First-principles data

Crystal  Space group  Functional  Result  lab value
trigonal Ga$_{2}$Na$_{2}$SSe$_{3}$  P3m1  PBE+D3(BJ)  energy of formation -0.12 eV/atom  -
hexagonal MoWSe$_{4}$  P$\bar{6}$m2  MS2  calculated smallest direct gap 1.292 eV  MoWSe4 (alloy, P63/mmc): smallest direct gap = 1.56 eV (optical absorption at room temperature)